Simulation summary

| Compound | Space group | Case | experiment | Method | Remark | Result |
|---|---|---|---|---|---|---|
| CdI2 | - | sheet | - | GAM | - | VBM depth below vacuum 6.3 eV |
| Si8CGe7 | Pm | Al substituting for Si (site 3 of 8), 1 in 16 | - | HSE06 | - | substitution energy E_sub 0.9 eV |
| ZnAuYLa | P4mm, tetragonal | - | - | PET-MAD-S 1.6 (machine-learned potential) | - | elastic constant C44 24.73 GPa; ν (Hill average) 0.342; polycrystalline longitudinal sound velocity 3.369 km s⁻¹; v_t (polycrystal) 1.652 km s⁻¹; Debye temperature (elastic) 190.0 K |
| gadolinium titanate pyrochlore | - | calcium replacing gadolinium (CaGd), 1 out of 8 | - | PBEsol | - | total spin magnetic moment of the cell 48 μ_B; highest spin magnetic moment among all atomic sites 6.736 μ_B |
| IrNb8 | I4/mmm, tetragonal | (100) facet, 4.8-Å-thick slab | - | r2SCAN | - | work function 3.7 eV |
| Pb3Zr5Te | P6_3/mcm, hexagonal | neutral zirconium-site vacancy (VZr) (8-fold site), 36-atom simulation cell, with respect to the elemental phases | - | r2SCAN+SOC | doubtful: it includes the strain energy of another functional's geometry | defect formation enthalpy ΔH_f 2.4 eV |
| ZnBeS2 | - | (010) thin film, slab thickness ca. 7 Å, Miller indices {110} in the underlying cubic lattice, Se substitution at the outermost S positions | - | PBEsol+D3(BJ) | - | VBM depth below vacuum 6.0 eV |
| Cu7GaAl4 | P-1 | - | - | HISS | - | density of electronic states g(E) within roughly 0.4 eV on either side of the Fermi level 0.170 states/eV per atom |
| scandium sesquitelluride (Sc2Te3) | Fddd, orthorhombic | (100) facet, 8.1-Å-thick slab | - | PET-OMAD-S (machine-learned potential) | - | surface energy γ 0.7 J m-2 |
| digallium triselenide (Ga2Se3) | I4_1md, tetragonal | - | Ga2Se3 (Cc): volume = 24.56 Å³/atom (diffraction) | PET-MAD-S 1.6 (machine-learned potential) | - | atomic volume 28 Å3/atom |
| AgNi2Sc | P4/mmm, tetragonal | lutetium replacing scandium (LuSc), doped with 25% lutetium | - | rev-vdW-DF2 | doubtful: differences from other cells or methods may come from unequal k-meshes, smearings or other settings | density of electronic states g(E) within roughly 0.4 eV on either side of the Fermi level 0.412 states/eV per atom |
| SnMg4Sb | P4/mmm, tetragonal | (101) facet, 7.8-Å-thick slab | - | BEEF-vdW | doubtful: it includes the strain energy of another functional's geometry | surface energy γ 0.4 J m-2 |
| Sb2SeTe2 | P-1 | - | - | rVV10 | - | formation energy -0.2 eV per atom |
| Pd6PtRh | P4/mmm, tetragonal | neutral palladium-site vacancy (VPd) (next to 8 Pd and 4 Pt), 32-atom simulation cell, with respect to the elemental phases | - | r2SCAN | - | defect formation enthalpy ΔH_f 1.3 eV |
| Ga3Pd2Y3Ge | P-62m, hexagonal | (10-10) facet, 19.1-Å-thick slab | - | LDA | - | work function 3.0 eV |
| AlNiCo2 | R3m, rhombohedral | (11-20) facet, 3.8-Å-thick slab | - | PBEsol | - | mean nearest-neighbour distance 2.344 Å; slab thickness between the outermost nuclei 2.998 Å; shortest interatomic distance d_min 2.203 Å |
| Y3GeTe2 | P-3m1, trigonal | neutral antisite tellurium on the germanium sublattice (TeGe), calculated in a cell of 24 atoms | - | HSE06 | - | density of electronic states g(E) within roughly 0.4 eV on either side of the Fermi level 0.348 states/eV per atom |
| alpha-silver gallate | R-3m, rhombohedral | zirconium replacing gallium (ZrGa), 1 out of 7 | - | r2SCAN | - | substitution energy E_sub -2.9 eV |
| CrLaS3 | Pnma, orthorhombic | (010) facet, 5.7-Å-thick slab | - | PBEsol | - | surface energy γ 1.0 J m-2 |
| Zn3Ni2PtZr3 | P-62m, hexagonal | (10-10) facet, 12.0-Å-thick slab | - | PBEsol | - | density of electronic states g(E) within roughly 0.2 eV on either side of the Fermi level 0.795 states/eV per atom |
| GaAg3Sr | I4mm, tetragonal | (100) facet, 4.7-Å-thick slab | - | r2SCAN+SOC | - | work function 3.4 eV |
| Ta2WMoC4 | P3m1 | - | - | HSE06 | - | theoretical electronic band gap 0.0 eV |
| La4BiAs2 | P21/m | neutral As interstitial, 28-atom cell, from the pure elements | - | BEEF-vdW | doubtful: it includes the strain energy of another functional's geometry | defect formation enthalpy ΔH_f -0.7 eV |
| hcp nickel | P6_3/mmc, hexagonal | (11-20) facet, 7.3-Å-thick slab | - | PBEsol | - | mean nearest-neighbour distance 2.357 Å; slab thickness between the outermost nuclei 5.913 Å; shortest interatomic distance d_min 2.343 Å |